## titanium orthosilicate (space group P2, no. 3), uniaxial [010] strain of +1.6%
PBEsol results
a: 5.823 angstrom
b: 5.416 angstrom
c-axis length: 9.214 angstrom
ρ: 2.399 g/cc
mean nearest-neighbor separation: 1.676 angstrom
smallest first-neighbour distance of oxygen: 1.625 angstrom

## intermetallic Hf3Co2Cu2Sn4 (space group C2/m, no. 12)
PBE results
a: 15.22 angstrom
b: 4.180 angstrom
c-axis length: 6.730 angstrom
lattice angle β of the conventional cell: 110.3 degrees

## vanadium manganese phosphide (VMnP) (space group P4/nmm, no. 129)
PBE results
a: 3.474 angstrom
c-axis length: 6.071 angstrom
ρ: 6.202 g/cc
mean nearest-neighbor separation: 2.370 angstrom

## TaSiAs (space group P4/nmm, no. 129), (001) plane strained biaxially by +0.5%
PBEsol results
a: 3.499 angstrom
c-axis length: 7.838 angstrom
ρ: 9.828 g/cc
mean nearest-neighbor separation: 2.606 angstrom
smallest first-neighbour distance of tantalum: 2.656 angstrom
maximum first-shell bond length around tantalum: 2.789 angstrom
lab value: unstrained TaSiAs (P4/nmm): a = 3.499, c = 7.857 Å (diffraction)

## Au5Sn (space group R32)
PBE results
a: 5.175 angstrom
c-axis length: 14.65 angstrom
ρ: 16.17 g/cc
mean nearest-neighbor separation: 2.947 angstrom
lab value: a = 5.092, c = 14.333 Å (diffraction), density 17.08 g/cm³ (ζ', hcp)

## intermetallic RuCo7 (space group Amm2, no. 38), uniaxial [010] strain of -1%
PBE results
a: 2.536 angstrom
b: 8.056 angstrom
c-axis length: 8.758 angstrom
ρ: 9.533 g/cc
mean nearest-neighbor separation: 2.450 angstrom
smallest first-neighbour distance of ruthenium: 2.521 angstrom

## osmium ruthenium phosphide (OsRu3P8) (space group C2/m, no. 12)
PBEsol results
a: 10.20 angstrom
b: 5.750 angstrom
c-axis length: 5.874 angstrom
ρ: 7.145 g/cc
mean nearest-neighbor separation: 2.272 angstrom
lattice angle β of the conventional cell: 90.03 degrees

## BN (space group Fmm2), -2% uniaxial strain along [001]
rev-vdW-DF2 results
a: 2.525 angstrom
b: 6.528 angstrom
c-axis length: 4.258 angstrom
ρ: 2.349 g/cc
mean nearest-neighbor separation: 1.428 angstrom
smallest first-neighbour distance of nitrogen: 1.428 angstrom
lab value: unstrained BN (hexagonal B12): density 2.25 g/cm³ (X-ray density)

## Al3B5As8 (space group Pm, no. 6), pressurized to 2 GPa
rev-vdW-DF2 results
a: 8.402 angstrom
b: 3.464 angstrom
c-axis length: 9.074 angstrom
ρ: 4.622 g/cc
mean nearest-neighbor separation: 2.070 angstrom
smallest first-neighbour distance of boron: 1.722 angstrom

## intermetallic Ru3Ir (space group Pmm2, no. 25), (010) plane strained biaxially by -1.5%
r2SCAN results
a: 2.674 angstrom
b: 4.327 angstrom
c-axis length: 4.638 angstrom
ρ: 15.33 g/cc
mean nearest-neighbor separation: 2.656 angstrom
smallest first-neighbour distance of iridium: 2.661 angstrom

## tantalum sulfide (Ta2S5) (space group C2/m, no. 12), pressurized to 1 GPa
PBEsol results
a: 14.79 angstrom
b: 4.694 angstrom
c-axis length: 4.914 angstrom
ρ: 5.084 g/cc
mean nearest-neighbor separation: 2.277 angstrom
smallest first-neighbour distance of tantalum: 2.181 angstrom

## NbMnB4 (space group Pmmm)
PBEsol results
a: 3.047 angstrom
b: 3.165 angstrom
c-axis length: 5.206 angstrom
ρ: 6.321 g/cc
mean nearest-neighbor separation: 1.921 angstrom
smallest first-neighbour distance of manganese: 2.316 angstrom

## PbSnSeTe (space group P4/mmm, no. 123), (001) plane strained biaxially by +2.4%
PBE results
a: 4.589 angstrom
c-axis length: 6.280 angstrom
ρ: 6.684 g/cc
mean nearest-neighbor separation: 3.140 angstrom
smallest first-neighbour distance of tin: 3.140 angstrom
maximum first-shell bond length around tin: 3.245 angstrom

## indium gallium aluminum nitride (InGa3Al2N6) (space group Cm, no. 8)
PBE results
a: 16.89 angstrom
b: 3.236 angstrom
c-axis length: 5.282 angstrom
ρ: 5.314 g/cc
mean nearest-neighbor separation: 1.940 angstrom
lattice angle β of the conventional cell: 90.05 degrees

## Ga2PSb (space group P3m1), at 3 GPa
LDA results
a: 3.976 angstrom
c-axis length: 6.606 angstrom
ρ: 5.363 g/cc
mean nearest-neighbor separation: 2.384 angstrom
mean bond length between the Ga site and its 4 nearest neighbours: 2.453 angstrom

## intermetallic Ni2PdIn3 (space group Cmmm, no. 65)
r2SCAN results
a: 5.412 angstrom
b: 9.217 angstrom
c-axis length: 4.379 angstrom
ρ: 8.639 g/cc
mean nearest-neighbor separation: 2.659 angstrom
smallest first-neighbour distance of palladium: 2.672 angstrom

## PbTi4C3Ge2 (space group R3m), at 6 GPa
r2SCAN+rVV10 results
a: 3.178 angstrom
c-axis length: 55.58 angstrom
ρ: 5.942 g/cc
mean nearest-neighbor separation: 2.170 angstrom
avg. 1NN shell distance (Ti site): 2.165 angstrom

## iron iridium oxide (Fe2Ir2O7) (space group Fd-3m, no. 227)
PBE+U results
a: 9.833 angstrom

## intermetallic Eu3Co5Ni3Zn4 (space group P63mc, no. 186)
PBE+U results
a: 8.738 angstrom
c-axis length: 7.446 angstrom

## intermetallic Cu4In3Sn (space group Pmm2, no. 25), uniaxial [100] strain of +2%
PBE results
a: 3.628 angstrom
b: 4.120 angstrom
c-axis length: 9.907 angstrom
ρ: 8.044 g/cc
mean nearest-neighbor separation: 2.647 angstrom
smallest first-neighbour distance of tin: 2.759 angstrom

## WC-type tantalum nitride
PBEsol results
a: 2.926 angstrom
c-axis length: 2.873 angstrom
ρ: 15.19 g/cc
mean nearest-neighbor separation: 2.218 angstrom
lab value: a = 2.936, c = 2.885 Å (B_h); TaN (ε, hexagonal, P-62m): density 13800 kg/m³

## BaNiOSe (space group Cmcm)
PBE results
a: 4.104 angstrom
b: 12.83 angstrom
c-axis length: 6.235 angstrom
ρ: 5.888 g/cc
mean nearest-neighbor separation: 2.284 angstrom
smallest first-neighbour distance of selenium: 2.351 angstrom

## ThMn12-type GdTiFe11 (space group Imm2, no. 44)
PBE+U results
a: 4.711 angstrom
b: 8.488 angstrom
c-axis length: 8.518 angstrom

## Sb4N3F3 (space group C2/m, no. 12), pressurized to 12 GPa
PBEsol results
a: 11.35 angstrom
b: 3.583 angstrom
c-axis length: 9.026 angstrom
ρ: 7.450 g/cc
mean nearest-neighbor separation: 2.157 angstrom
smallest first-neighbour distance of nitrogen: 2.071 angstrom